compound  space group  case  method  remark  result  lab value
HfMn6Sn6  P6/mmm  -  DFT-PBE  -  largest spin moment on one atom 2.330 μB  ordered moment = 2.18 μB (powder, for Mn, 2 K, neutron diffraction)
Eu1 Ge3 V1  P6_3/mmc  -  PBE+U  -  largest spin moment on one atom 6.690 μB  -
fcc nickel  -  ferromagnetic (001) planes stacked antiferromagnetically  DFT-PBE  -  largest spin moment on one atom 0.148 μB; energy relative to the ferromagnetic start 55.91 meV per Ni atom  Ni (fcc, Fm-3m): ordered moment = 0.6 μB (for Ni, 0 K, neutron diffraction)
K1 S2 Ti1  R-3m  -  HSEsol  -  largest spin moment on one atom 0.900 μB  -
B6 Ba2 Ni1 O12  R-3  -  DFT-r2SCAN  -  largest spin moment on one atom 1.730 μB  -
CdMnSeTe  Cm  -  DFT-PBE  -  largest spin moment on one atom 4.066 μB  -
Co1 F9 K3 Ni2  C2/m  -  PBE+U  -  largest spin moment on one atom 2.800 μB  -
Gd2Sn2O7  Fd-3m  -4.5% biaxial strain in the (001) plane, other dimensions held  DFT-PBE  -  largest spin moment on one atom 6.769 μB; energy relative to the unstrained cell 75.22 meV/atom; mean in-plane stress, positive in tension -21.43 GPa  unstrained Gd2Sn2O7 (pyrochlore, Fd-3m): ordered moment = 6 μB (for Gd, 0.1 K, powder neutron diffraction)
Ca1 Ni2 O8 V2  R-3  -  PBE+U  -  largest spin moment on one atom 1.770 μB  -
nickel antimonate  P-31m  constrained to the NiAs2O6 lattice  DFT (LDA)  -  largest spin moment on one atom 1.514 μB  unstrained NiSb2O6 (P42/mnm): ordered moment = 1.6 μB (for Ni, 1.5 K, neutron powder diffraction)
Cr3 Fe9 Y1  Imm2  -  DFT-PBE  -  largest spin moment on one atom 2.170 μB  -
F6 Mg1 Mn2  P-3m1  -  DFT-PBE  not the ground state  largest spin moment on one atom 4.325 μB  -
Mn1 S2 Zn1  Cm  -1% biaxial strain parallel to (010)  DFT-r2SCAN  -  largest spin moment on one atom 4.107 μB  -
Eu2MgB2O6  R-3m  -  PBE+U  -  largest spin moment on one atom 6.740 μB  -
Hf2 O8 Ti1 V1  Pmm2  -  DFT-r2SCAN  -  largest spin moment on one atom 0.884 μB  -
nickel germanate  Fd-3m  ferromagnetic (001) planes stacked antiferromagnetically  mBJ  -  largest spin moment on one atom 1.780 μB  Ni2GeO4 (spinel, Fd-3m): ordered moment = 2.2 μB (for Ni, neutron diffraction)
Se4 Te4 V3 W1  P3m1  -  DFT-HSE06  -  largest spin moment on one atom 1.451 μB  -
sodium chromite  C2/m  constrained to the CuCrO2 lattice  DFT-r2SCAN  -  largest spin moment on one atom 2.755 μB  -
Co1 Mg1 O6 Ti2  R3  +3.6% strain along [1-100], no Poisson relaxation  LDA+U  -  largest spin moment on one atom 2.699 μB  -
HfNbZrTiO8  I-4  +3.6% biaxial strain in the (001) plane, other dimensions held  DFT-PBE  -  largest spin moment on one atom 0.470 μB; mean in-plane stress, positive in tension 15.66 GPa  -
Li1 O4 Pt1 V1  Imma  -  DFT-r2SCAN  -  largest spin moment on one atom 1.820 μB  -
Ni6 Pt1  C2/m  ferromagnetic (010) planes stacked antiferromagnetically  DFT (LDA)  -  largest spin moment on one atom 0.309 μB; energy relative to the ferromagnetic start 26.98 meV per Ni atom  -
Ba1 Eu3 O4  Pm-3m  -  PBEsol+U  -  largest spin moment on one atom 6.731 μB  -
Li2HgV3O8  P-1  -  DFT-r2SCAN  -  largest spin moment on one atom 1.870 μB  -
Fe3 Li3 O8 Te1  R-3m  uniaxially strained by -0.8% along [0001]  DFT-PBEsol  -  largest spin moment on one atom 3.743 μB; energy relative to the unstrained cell 0.371 meV/atom; uniaxial stress, positive in tension -1.029 GPa  -
Co2 Mn1 Mo1 O8  C2/m  -  PBE+U  -  largest spin moment on one atom 3.020 μB  -
O4 V1 W1  Pmn2_1  constrained to the NbWO4 lattice  DFT-PBE  doubtful  largest spin moment on one atom 1.731 μB  -
Fe1 Ni1 O5 Rb6  Cm  -  DFT-r2SCAN  -  largest spin moment on one atom 3.450 μB  -
manganese(II) sulfide  R-3m  -  DFT (LDA)  -  largest spin moment on one atom 4.293 μB  MnS (α, Fm-3m): ordered moment = 5 μB (for Mn, low temperature, neutron diffraction)
Na4Tl2Fe3O6  C2/c  -  DFT-r2SCAN  -  largest spin moment on one atom 3.550 μB  -
Rb6TiVO7  Pc  -  DFT-r2SCAN  -  largest spin moment on one atom 0.890 μB  -
Ag2 Co1 F7 Mg1  Ima2  -  PBE+U  -  largest spin moment on one atom 3.200 μB  -